## Fe3Si (space group Fm-3m), spins alternating (110) planes
PBEsol+SOC results
magnetization M: 0.00 μB per atom
observed: Fe3Si (Fm-3m): saturation moment per atom = 1.2 μB (saturation magnetization)

## orthorhombic FePt2Pd (space group Pmmm)
PBEsol+SOC results
magnetization M: 0.91 μB per atom

## tetragonal Ni5Mn2Sb (space group I4/mmm)
HSE06 results
magnetization M: 0.00 μB per atom

## Ti5Co4Pt (space group P4/mmm)
r2SCAN results
magnetization M: 0.32 μB per atom